According to PBE, tetragonal RhCoAl₂ (No. 123) has a bulk modulus B of 186 GPa. At the PBE level, trigonal GaBAsSb (No. 156) shows a bulk modulus B of 69 GPa. According to MACE-MPA-0 (machine-learned potential), cubic Pb₂TiSiO₆ (No. 225) has a bulk modulus B of 187 GPa. According to CHGNet 0.3.0+D3(BJ) (machine-learned potential), tetragonal bismuthyl bromide (No. 129) has a bulk modulus B of 28 GPa. According to PET-OMat-S (machine-learned potential), orthorhombic HfWO₅ (No. 25) has a bulk modulus B of 171 GPa. At the r2SCAN level, face-centered cubic ruthenium metal shows a bulk modulus B of 333 GPa. In experiments on Ru (hcp, P63/mmc), the bulk modulus is 320.8 GPa. At the CHGNet 0.3.0 (machine-learned potential) level, hexagonal titanium (No. 191) shows a bulk modulus B of 67 GPa. In experiments on it, the bulk modulus is 107 GPa (equation of state from high pressure-temperature diffraction). According to EAM (force field), orthorhombic FePtPd (No. 44) has a bulk modulus B of 236 GPa. At the PET-MAD-S 1.6 (machine-learned potential) level, cubic KAgSiF₆ (No. 216) shows a bulk modulus B of 51 GPa. At the PET-OMat-S (machine-learned potential) level, tetragonal MnFeNi₆ (No. 123) shows a bulk modulus B of 180 GPa. At the PBEsol level, Cd3Be3SSe5 (P3m1) shows a bulk modulus B of 62 GPa. According to r2SCAN, rutile ruthenium oxide has a bulk modulus B of 286 GPa. In the lab, it shows a bulk modulus of 270 GPa (rutile, K' assumed 4).